MS-B86bl run on Nb₃Si₂ (space group #127) finished: volume = 15.8 Å³ per atom
vdW-DF-C09 run on CdPb₂Te₃ (space group #71) finished: volume = 31.8 Å³ per atom
MEAM (force field) run on NiCo (space group #166) finished: volume = 11.0 Å³ per atom
hybrid DFT (HSE06) run on Ba₄SbAsH₂ (space group #74) finished: volume = 30.4 Å³ per atom
DFT-PBEsol run on Ga₄RhLaSiGe (space group #99) finished: volume = 18.3 Å³ per atom
DFT (r2SCAN) run on Ga₄AgCu₃Pt₈ (space group #71) finished: volume = 14.3 Å³ per atom
DFT (LDA) run on Sc₂AsPO₆ (space group #160) finished: volume = 13.7 Å³ per atom
LAK run on Ca2Pb4Te3Se3 (space group Pmmm) finished: volume = 33.2 Å³ per atom
PET-OMat-S (machine-learned potential) run on Ga₃Ti₂ (space group #83) finished: volume = 15.9 Å³ per atom [experiment: volume 15.84 Å³/atom (diffraction)]
DFT-PBEsol run on β-cristobalite-type GeO2 (space group I-42d) finished: volume = 16.1 Å³ per atom [experiment: GeO2 (P42/mnm): volume 9.26 Å³/atom (diffraction)]
PET-MAD-S 1.6 (machine-learned potential) run on TlAgS₂ (space group #12) finished: volume = 20.8 Å³ per atom
DFT (LDA) run on CsBrF₆ (cesium hexafluorobromate(V)) (space group #148) finished: volume = 14.9 Å³ per atom [experiment: volume 17.48 Å³/atom (diffraction)]